First-principles data

- TiW2Cu in P4mm: PET-MAD-S 1.6 (machine-learned potential) atomic volume 15.0 Å³/atom
- SiP2O6F2 in P-3, +0.75% (0001) biaxial strain: MACE-MPA-0+D3(BJ) (machine-learned potential) atomic volume 12.6 Å³/atom
- Au2HgSnSSe3 in Cm: optB88-vdW atomic volume 27.7 Å³/atom
- LaBi2O4Cl in P4/mmm, +1% (001) biaxial strain: CHGNet 0.3.0 (machine-learned potential) atomic volume 18.6 Å³/atom
- ordered RbMg0.5Hg0.5F3 in Fm-3m: DFT (r2SCAN) atomic volume 15.7 Å³/atom
- RbCrS2O8 in P-3: PET-OMat-S (machine-learned potential) atomic volume 14.9 Å³/atom
- cobalt mononitride in F-43m: DFT (PBEsol) atomic volume 9.3 Å³/atom
- nantokite (copper(I) chloride): DFT (r2SCAN) atomic volume 19.2 Å³/atom; vs experiment: volume 19.90 Å³/atom (diffraction)
- C18H12N4 in P-1, under 1 GPa: SevenNet-l3i5+D3(BJ) (machine-learned potential) atomic volume 9.4 Å³/atom; vs experiment: C18H12N4 (P-1) at ambient pressure: volume 11.19 Å³/atom (295 K, diffraction)
- Nb6Zn7 in R-3m: hybrid DFT (HSE06) atomic volume 15.6 Å³/atom
- cubic CaSiO3 perovskite in Pm-3m, -2.25% biaxial strain in the (001) plane: hybrid DFT (HSE06) atomic volume 8.9 Å³/atom; vs experiment: unstrained CaSiO3 (P-1): volume 12.18 Å³/atom (diffraction)
- Zr2RuNiBi2 in I-42d: DFT (r2SCAN) atomic volume 21.1 Å³/atom
- CoNi6Sb in P4/mmm, +0.5% (110) biaxial strain: DFT (r2SCAN) atomic volume 11.7 Å³/atom
- Bi5As4Te in Immm: BEEF-vdW atomic volume 29.8 Å³/atom
- PtN2 in Pa-3, -1.6% biaxial strain in the (001) plane: DFT (LDA) atomic volume 8.8 Å³/atom
- TiCo4Cu in F-43m: r2SCAN-L (remark: doubtful) atomic volume 12.0 Å³/atom